[r²SCAN+U] LiBeNiCo3O8 (#160), spin polarization neglected: heat of formation = -1.5 eV per atom
[r²SCAN+rVV10] Ba2Mn2Bi2O (#194): heat of formation = -1.3 eV per atom
[HSEsol] Rb3TaS4 (I-43m): heat of formation = -1.3 eV per atom
[r²SCAN] B2 RuAl (Pm-3m): heat of formation = -0.7 eV per atom [experimental value: formation enthalpy -124 kJ/mol, or -0.643 eV per atom (give or take 0.017, by direct synthesis calorimetry)]